Computed values

crystal, symmetry, observed, functional, remark, computed band gap [eV]
Al6As4O15, C2/c, -, hybrid DFT (HSE06), -, 5.21
L12 PdCu3, -, "PdCu3 (Fm-3m): band gap 0 eV (a metal, no gap)", DFT-PBEsol, -, 0.00
PbSn2PoTe2, P3m1, -, hybrid DFT (HSE06), -, 0.43
pyrochlore Pb2Ta2O7, Fd-3m, -, hybrid DFT (HSE06), -, 2.61
osarsite (OsAsS), P21/c, band gap 1.3 eV, hybrid DFT (HSE06), -, 1.85
VTe4, P4/mcc, -, r²SCAN+rVV10, -, 0.25
KBaBi, F-43m, -, DD-r²SCANH with spin-orbit coupling, -, 1.29
Sc2PbC, R-3m, -, DFT-PBEsol, -, 0.00
chalcopyrite copper aluminium ditelluride, -, band gap 2.06 eV (approximate), DD-RSH-CAM with spin-orbit coupling, -, 2.37
Y4O4S3, Amm2, -, hybrid DFT (HSE06), -, 3.09
PrRuO4, P21/c, -, r²SCAN+U, 4f levels left out, 1.28
Ag2CdGeTe4, I-42m, -, HSE06+D3, -, 0.67
rubidium tetracyanoborate (RbBC4N4), I41/a, -, hybrid DFT (HSE06), -, 7.87
ZnGa2GeN4, Pmn21, "ZnGa2GeN4 (alloy, P63mc): band gap 3.02 eV", DD-RSH-CAM with spin-orbit coupling, -, 3.72
CuBe2GaTe4, I-42m, -, hybrid DFT (HSE06), -, 1.62
theta-aluminum(III) oxide, C2/m, band gap 7.4 eV (θ), hybrid DFT (HSE06), -, 6.60
CdGe8S, R3m, -, hybrid DFT (HSE06), -, 0.46
GeIr2Te3, P21, -, hybrid DFT (HSE06), -, 0.35
Ba2MgH2O2, I4/mmm, -, hybrid DFT (HSE06), -, 4.32
ZnAl2SiAs4, I-4, -, an optimally tuned hybrid with spin-orbit coupling, -, 1.87
MgBe3O4, P-43m, -, DFT (r2SCAN), -, 6.56
ThSiO4, P21/c, -, hybrid DFT (HSE06), -, 6.91
SmYbHf2Si8C3N11, P1, -, hybrid DFT (HSE06), 4f levels left out, 2.16
ScIn2Ga3O9, P63cm, -, hybrid DFT (HSE06), -, 3.93